Calculated properties

crystal	space group	system	theory	remark	result	experimental value
MgZnC	F-43m	-	HSE06	-	calculated band gap 1.5 eV	-
PtGeS	Pmn21	temperature: 300	Boltzmann equation in PET-OMAD (on a structure that the potential relaxed and DFT didn't)	-	mean lattice thermal conductivity at 300 K by the Boltzmann equation in a learned potential 31.90 W/(m K); lattice thermal conductivity in its best direction at 300 K by the Boltzmann equation in a learned potential 37.60 W/(m K); lattice thermal conductivity in its worst direction at 300 K by the Boltzmann equation in a learned potential 24.3 W/(m K); ratio of the best direction's lattice thermal conductivity to the worst's at 300 K by the Boltzmann equation in a learned potential 1.55; mean lattice thermal conductivity with one isotope of each element at 300 K by the Boltzmann equation in a learned potential 33.20 W/(m K); mean width of the phonons, as a share of their frequency, at 300 K by the Boltzmann equation in a learned potential 0.3 %	-
SrZrO3	Pnma	-	r²SCAN+rVV10	-	density 5.47 g/cm³; energy above competing phases -41 meV/atom; cohesive energy 6.95 eV/atom	density = 5.52 g/cm³ (theoretical (X-ray) density, alternative report)
Hf2CN	R-3m	-	PBEsol with the coupling to phonons	-	Sommerfeld coefficient γ 3.07 mJ/(mol K²)	-
Ni3Si7P10	C2	-	r²SCAN	-	volume 17 Å³ per atom	-
MgP4	P21/c	-	r²SCAN	-	volume 20 Å³ per atom	volume = 19.46 Å³/atom (diffraction)
TlLaSe2	P63/mmc	-	r²SCAN+rVV10	-	density 6.56 g/cm³; energy above competing phases 0 meV/atom; cohesive energy 4.64 eV/atom	-
Er2Pd6Be	Fm-3m	-	r²SCAN	4f moments left out	magnetic moment 0.0 μB per atom	-